How well do first-principles methods describe enargite-type Cu3PSe4?

### Band gap
| source | value | notes |
|---|---|---|
| measured | 1.35 eV | optical band gap |
| measured | 1.4 eV | optical gap, at room temperature, by diffuse reflectance, on a powder |
| PBE | 0.00 eV | calculated |
| mBJ | 0.61 eV | calculated |
| LDA | 0.00 eV | calculated |
| PBEsol+D3(BJ) | 0.17 eV | calculated |
| r2SCAN+D3 | 0.40 eV | calculated |
| TASK | 0.68 eV | calculated |
| PBE+D3 | 0.21 eV | calculated |
| PBE0 | 1.96 eV | calculated |
| DD-r2SCANH with spin-orbit coupling | 0.79 eV | calculated |
| HSE06 | 1.09 eV | calculated |
| r2SCAN | 0.34 eV | calculated |
| HSE06 with spin-orbit coupling | 1.02 eV | calculated |
| mBEEF | 0.49 eV | calculated |
| PBEsol | 0.00 eV | calculated |

### Volume
| source | value | notes |
|---|---|---|
| measured | 20.45 Å³/atom | diffraction |
| measured | 20.39 Å³/atom | diffraction |
| SevenNet-l3i5 (machine-learned potential) | 20.99 Å³/atom | calculated |
| r2SCAN+D3 | 20 Å³/atom | calculated |
| PBEsol | 20.01 Å³/atom | calculated |
| PET-OMat-S (machine-learned potential) | 21 Å³/atom | calculated |
| HSE06 | 20.8 Å³/atom | calculated |
| PET-OMAD-S (machine-learned potential) | 19.92 Å³/atom | calculated |
| PBE | 21.07 Å³/atom | calculated |
| AM05 | 20.79 Å³/atom | calculated |
| OFR2 | 20.11 Å³/atom | calculated |
| r2SCAN | 20.39 Å³/atom | calculated |
| r2SCAN+rVV10 | 20.1 Å³/atom | calculated |
| PBE0 | 20.75 Å³/atom | calculated |